DFT results

AlNbC₂ (aluminum niobium carbide) (R3̄m) / r²SCAN / average volume per atom 10 Å³/atom
alpha-quartz O₂Si (P3₁21) / LAK / average volume per atom 13 Å³/atom [experiment: volume = 12.58 Å³/atom (diffraction)]
Ca₃MgGe₂ (calcium magnesium germanide) (Pn3̄m) / PET-OMAD-S (machine-learned potential) / average volume per atom 28 Å³/atom
CsZnCl₃ (cesium zinc chloride) (Pm3̄m) / PBEsol+D3 / average volume per atom 24 Å³/atom
hexagonal diamond Sn (P63/mmc) / GFN1-xTB (tight binding) / average volume per atom 35 Å³/atom [experiment: Sn (I41/amd): volume = 27.05 Å³/atom (diffraction)]
NbVC (P3m1) / GGA-PBEsol / average volume per atom 12 Å³/atom
intermetallic Pd₂CuIn (P3m1) / r²SCAN / average volume per atom 16 Å³/atom
ordered CsI₀.₂₅Br₀.₇₅ (Im3̄m) / PET-OMAD-S (machine-learned potential) / average volume per atom 40 Å³/atom
Li2CP2 (I4/mmm) / WC / average volume per atom 24 Å³/atom
WTaN₂ (tungsten tantalum nitride) (P3m1) / vdW-DF-cx / average volume per atom 12 Å³/atom
Nb₂FeRuSb₂ (niobium iron ruthenium antimonide) (P4̄m2) / DFT-LDA / average volume per atom 18 Å³/atom
ordered Ga₀.₅Al₀.₅P (R3m) / PET-OMAD-S+D3(BJ) (machine-learned potential) / average volume per atom 20 Å³/atom
intermetallic BaSn₅ (P6/mmm) / GGA-PBE / average volume per atom 33 Å³/atom
AlBP₂ (P3m1), -1% biaxial strain in the (11-20) plane / GGA-PBEsol / average volume per atom 16 Å³/atom
CCaN₂ (R3̄m) / BLYP / average volume per atom 15 Å³/atom [experiment: volume = 14.54 Å³/atom (diffraction)]
NiBiSe (P213) / PET-OMAD-S (machine-learned potential) / average volume per atom 19 Å³/atom
Zr2TiN (P63/mmc) / r²SCAN / average volume per atom 17 Å³/atom
Ti₂AlN (titanium aluminum nitride) (P6₃/mmc), -2.4% biaxial strain in the (0001) plane / r²SCAN / average volume per atom 13 Å³/atom
intermetallic YPt₅ (P6/mmm) / PET-OMAD-S (machine-learned potential) / average volume per atom 18 Å³/atom
sphalerite TeZn, +1.6% biaxial strain in the (001) plane / GGA-PBEsol / average volume per atom 28 Å³/atom [experiment: unstrained TeZn (F-43m): volume = 28.22 Å³/atom (diffraction)]
Li₃Sb (lithium antimonide) (Fm3̄m), at 1.5 GPa / GGA-PBE / average volume per atom 17 Å³/atom [experiment: Li3Sb (Fm-3m) at ambient pressure: volume = 17.75 Å³/atom (diffraction)]
Zr2Ag (I4/mmm), +1.5% biaxial strain in the (001) plane / GGA-PBEsol / average volume per atom 21 Å³/atom [experiment: unstrained Zr2Ag (I4/mmm): volume = 21.08 Å³/atom (diffraction)]
cubic F₆K₂Si, at 3 GPa / GGA-PBEsol / average volume per atom 13 Å³/atom [experiment: F6K2Si (Fm-3m) at ambient pressure: volume = 14.99 Å³/atom (diffraction)]
D03 AlCu₃ / GGA-PBEsol / average volume per atom 12 Å³/atom